hexagonal SrCaAu₂Ge₂ [P-6m2] by r2SCAN → magnetic moment 0.00 Bohr magnetons per atom
monoclinic KAgCuO₄ [C2/m] by r2SCAN → volume 16.1 Å³ per atom
rhombohedral Li₄Cr₅O₁₀ [R-3m] by r2SCAN → calculated band gap 0.00 eV
orthorhombic CoRhO₄ [Fdd2] by r2SCAN → volume 9.4 Å³ per atom
monoclinic Hf₃N₄ [Cm] by PBE → formation energy per atom -1.40 eV atom⁻¹
tetragonal KOH [I4/m] by PBE → volume 13.7 Å³ per atom [experiment: KOH (P21/c): volume 14.04 Å³/atom (diffraction)]
tetragonal LaTa₈N [I4mm] by r2SCAN → crystallographic density D_x 13.96 g cm⁻³, E_compound − E_competing phases 169 meV/atom, crystal binding energy relative to isolated atoms 7.38 eV atom⁻¹, density of states at the Fermi energy 0.96 per eV per atom
tetragonal RbFeCl₃ [I4/mcm] by r2SCAN → formation energy per atom -1.59 eV atom⁻¹
tetragonal RbLiS [P4/nmm] by r2SCAN → calculated minimum vertical gap between the valence and conduction bands 3.44 eV
hexagonal Na₃Bi [P6₃/mmc] by r2SCAN → crystallographic density D_x 3.76 g cm⁻³, crystal binding energy relative to isolated atoms 1.89 eV atom⁻¹ [experiment: density 3.7 g/cm³]
cubic Rb₂LiInI₆ [Fm-3m] by HSE06 → calculated band gap 1.29 eV
orthorhombic LiLaS₂ [Cmmm] by HSE06 → formation energy per atom -1.97 eV atom⁻¹
beta-CsBiS₂ by r²SCAN+rVV10 → formation energy per atom -0.88 eV atom⁻¹
orthorhombic Ni₂GaOF₅ [Pmn2₁] by r²SCAN+U → formation energy per atom -2.37 eV atom⁻¹
hexagonal Zr₅Sn₃C [P6₃/mcm] by PBE → crystallographic density D_x 7.47 g cm⁻³, E_compound − E_competing phases -13 meV/atom, crystal binding energy relative to isolated atoms 6.06 eV atom⁻¹, density of states at the Fermi energy 0.71 per eV per atom
orthorhombic TaCoP [Pnma] by r2SCAN → largest atom-resolved magnetic moment 0.71 μ_B, magnetization 0.23 T, abs((N_↑ − N_↓)/(N_↑ + N_↓)) at E_F 12 %, FM stabilisation energy against the most favourable competing order 18.5 meV per magnetic atom